DFT results

CdZnPb2As4 (I-4, No. 82) by r²SCAN+SOC (remark: doubtful: it includes the strain energy of another functional's geometry) → ΔEf -0.08 eV atom⁻¹
Ca3SeTe2 (Immm, No. 71) by DFT-HSE06 → theoretical density 4.143 g/cm3, mean nearest-neighbour distance 3.070 Å, unit-cell parameter a 4.394 Å, unit-cell parameter b 6.257 Å, lattice constant c 13.25 Å, mean Ca-site bond distance (CN = 6) 3.121 Å
CdZn4O5 (C2/m, No. 12) by PBEsol+D3(BJ) (remark: doubtful: it includes the strain energy of another functional's geometry) → ΔEf -1.32 eV atom⁻¹
Co3PdGeSi3 (R3, No. 146) by optB86b-vdW (remark: doubtful: it includes the strain energy of another functional's geometry) → ΔEf -0.40 eV atom⁻¹
CsNaCdS2 (I-4m2) by PET-OMAD-S (machine-learned potential) → c44 7.65 GPa, ν_VRH 0.258, speed of sound (longitudinal, polycrystalline) 3.127 km/s, isotropic aggregate VS 1.786 km/s, ΘD (elastic) 197.0 K
Bi2O2Se (I4/mmm) by DFT-r2SCAN → ΔEf -1.07 eV atom⁻¹; vs observed: formation enthalpy = -438 kJ/mol (give or take 0.035, at 298 K, from decomposition pressures)
KSrHgAs (F-43m) by DFT-r2SCAN (remark: without LO-TO splitting) → maximum zone-center phonon frequency (no LO-TO splitting) 147 cm-1
T′-La2CuO4, +2% (001) biaxial strain, out-of-plane dimension fixed by PBEsol+DMFT (remark: doubtful: the run may have ended in a false, metastable or unconverged electronic or spin state) → max. long-lived d moment (PM state) 0.085 μ_B, maximum equal-time d-shell moment 0.646 μ_B, quasiparticle mass enhancement 1/Z 1.149
InS (R-3m, No. 166), strained +1.5% in shear between [11-20] and [0001] by DFT (LDA) (remark: without LO-TO splitting) → maximum zone-center phonon frequency (no LO-TO splitting) 301 cm-1; vs observed: unstrained InS (Pnnm): highest zone-centre phonon = 317.6 cm⁻¹ (single crystal, 300 K, Raman scattering)
MnB (Cmcm) by PET-OMat-S (machine-learned potential) → atomic volume 8.3 Å^3/atom; vs observed: MnB (Pnma): volume = 8.59 Å³/atom (300 K, diffraction)
CaAlSnH (P3m1) by PBEsol on HSE06 bands + SOC → direction-averaged μe at 300 K 175.3 cm²/(V s), 300 K electron mobility parallel to the basal plane 238.1 cm²/(V s), mobility of electrons parallel to the c axis at T = 300 K 49.75 cm²/(V s), one-third of the trace of the hole mobility tensor at 300 K 599.1 cm²/(V s), basal-plane hole mobility at 300 K 796.5 cm²/(V s)
TiAu3In2 (P4/mmm, No. 123) by DFT-PBEsol → atomic volume 18.5 Å^3/atom
Ba2AuP (R-3m, No. 166) by PET-OMAD-S (machine-learned potential) → K0 28 GPa
TiNb2Mo3 (Cmm2, No. 35) by DFT-PBEsol → softest optical mode frequency at q = 0 (negative if unstable) 65.14 cm-1
HfFe2Pd9 (P-3m1, No. 164) by optB88-vdW (remark: not the ground state; doubtful: it includes the strain energy of another functional's geometry) → energy of mixing ΔE_mix (reference states: FePd3 and HfPd3, both in space group Pm-3m) 9.744 meV per atom
LiTaIrGa (F-43m, No. 216) by DFT-PBEsol (remark: without LO-TO splitting) → maximum zone-center phonon frequency (no LO-TO splitting) 433 cm-1
TiZrSn2Sb2 (P4mm, No. 99) by vdW-DF3-opt1 → D(E) averaged from about 0.2 eV below to about 0.2 eV above EF 0.498 states/eV per atom
TaS (P-6m2, No. 187) by DFT-r2SCAN (remark: without LO-TO splitting) → maximum zone-center phonon frequency (no LO-TO splitting) 346 cm-1
Mg4TaNbN6 (C2, No. 5) by DFT-PBEsol → ΔEf -1.14 eV atom⁻¹
RuB (P-6m2) by DFT-r2SCAN → room-temperature resistivity 6.6 μΩ-cm
Ba2SrAg (P4mm, No. 99) by DFT-HSE06 → softest optical mode frequency at q = 0 (negative if unstable) 35.45 cm-1
GdVO4 (P2/c, No. 13), cell parameters taken from GdTaO4 by CHGNet 0.3.0 (machine-learned potential) (remark: without LO-TO splitting) → maximum zone-center phonon frequency (no LO-TO splitting) 790 cm-1; vs observed: unstrained GdVO4 (I41/a): highest zone-centre phonon = 830 cm⁻¹ (Raman)
SrPtAs (P-6m2, No. 187) by DFT-r2SCAN (remark: doubtful) → basal-plane ρe-ph at 300 K 24.69 μΩ-cm, phonon-limited resistivity along the c axis at 300 K 210.0 μΩ-cm, dimensionless electron–phonon coupling λel-ph 0.705
zinc-blende InN, under biaxial strain of -0.8% in the (001) plane by GFN1-xTB (tight binding) → strain energy per atom 0.739 meV per atom, direction-averaged in-plane stress σip (positive for tension) -0.847 GPa
Sr2Y2AgAuSe6 (Amm2, No. 38) by HISS → effective mass of electrons 0.68 m₀
Hf2CoN (Cmcm, No. 63), [010] axis strained uniaxially by -0.8% by PBEsol+DMFT → max. long-lived d moment (PM state) 0.294 μ_B, maximum equal-time d-shell moment 1.453 μ_B, quasiparticle mass enhancement 1/Z 1.305
GaPSSe3 (P1, No. 1), under biaxial strain of +0.5% in the (001) plane by DFT-PBEsol → static dielectric constant ε0 10.5
Ra2ZrTiO6 (Fm-3m, No. 225) by DFT-HSE06 → calculated band-gap energy 3.84 eV
La7In (Fm-3m, No. 225), [110] axis strained uniaxially by +3% by DFT-HSE06 → atomic volume 35.6 Å^3/atom
GaNbO4 (C2/m, No. 12), +4.5% (010) biaxial strain, out-of-plane dimension fixed by PET-MAD-S 1.6 (machine-learned potential) → softest optical mode frequency at q = 0 (negative if unstable) 111.7 cm-1
Ga4PN2Sb (P-4m2) by r²SCAN-L → ΔEf -0.10 eV atom⁻¹
CsMgAs (C2/m, No. 12) by DFT-PBEsol → harmonic average of the effective mass of holes over crystal directions 0.305 m₀